PBEsol run on MnPt7 [I4/mmm] finished: volume = 14.8 Å3/atom
r2SCAN run on zinc tin arsenide [No. 115] finished: volume = 25.3 Å3/atom [observed: ZnSnAs2 (I-42d): volume = 25.04 Å³/atom (diffraction)]
LDA run on In₄Sb₃As [No. 156] finished: volume = 31.7 Å3/atom
PBEsol run on Lu₄S₄TeSe [No. 12] finished: volume = 26.0 Å3/atom
PBEsol run on Ba5Te3SSe [Cm] finished: volume = 38.3 Å3/atom
LDA run on aluminum tantalate [No. 109] finished: volume = 10.0 Å3/atom [observed: AlTaO4 (C2/m): volume = 11.73 Å³/atom (diffraction)]
PBEsol run on AlInSSe₂ [No. 9] finished: volume = 25.9 Å3/atom
HSE06 run on V₅Al [No. 65] finished: volume = 13.4 Å3/atom
PBEsol run on Zr₂S [No. 194] finished: volume = 19.7 Å3/atom
PBEsol run on Cd₂Zn₃O₅ [No. 160] finished: volume = 13.3 Å3/atom
r2SCAN run on Mg₄PtCu [No. 97] finished: volume = 18.1 Å3/atom
PET-OMAD-S (machine-learned potential) run on CdY₂Ag [No. 225] finished: volume = 24.0 Å3/atom
r2SCAN run on Ba2TlTaO6 [Fm-3m], -1.6% uniaxial strain along [001] finished: volume = 14.9 Å3/atom
PBEsol run on InAl3N3As [R3m] finished: volume = 14.2 Å3/atom
HSE03 run on RbNa4AuP2 [R-3m] finished: volume = 26.1 Å3/atom
MACE-MPA-0 (machine-learned potential) run on AgPbBi [No. 12] finished: volume = 29.6 Å3/atom
HSE06 run on Sc₃In₂Al₂N₇ [No. 166], -1% biaxial strain in the (0001) plane finished: volume = 10.6 Å3/atom
PET-OMAD-S (machine-learned potential) run on ZnSc2Au [Fm-3m] finished: volume = 18.4 Å3/atom
HSE06 run on AgMg₂BO₄ [No. 121] finished: volume = 10.5 Å3/atom
LDA run on In₂GaSb₃ [No. 156] finished: volume = 31.3 Å3/atom
MACE-MPA-0 (machine-learned potential) run on TiVN [P3m1] finished: volume = 11.4 Å3/atom
PET-OMAD-S+D3(BJ) (machine-learned potential) run on carbon dioxide [No. 62], at 2 GPa finished: volume = 12.4 Å3/atom [observed: CO2 (Pa-3) at ambient pressure: volume = 14.82 Å³/atom (150 K, diffraction)]
HSE12 run on Cd₃Hg₂Se₅ [No. 119], +2% uniaxial strain along [100] finished: volume = 29.2 Å3/atom
vdW-DF3-opt2 run on CdO [Pm-3m] finished: volume = 12.3 Å3/atom [observed: CdO (Fm-3m): volume = 12.94 Å³/atom (diffraction)]